Compound; Space group; System; Method; Volume [Å^3/atom]; measured
titania (TiO2); P3221, no. 154; -1.6% biaxial strain in the (0001) plane; GFN1-xTB (tight binding); 16.8; unstrained TiO2 (P42/mnm): volume = 10.40 Å³/atom (diffraction)
chalcopyrite silver indium diselenide; -; at 6 GPa; PBE+D4; 25.5; AgInSe2 (I-42d) at ambient pressure: volume = 27.00 Å³/atom (diffraction)
Au2ZnSnS4; I-42m; -; PBEsol; 22.1; -
AlGaInP3; P3m1, no. 156; -; PBE; 22.6; -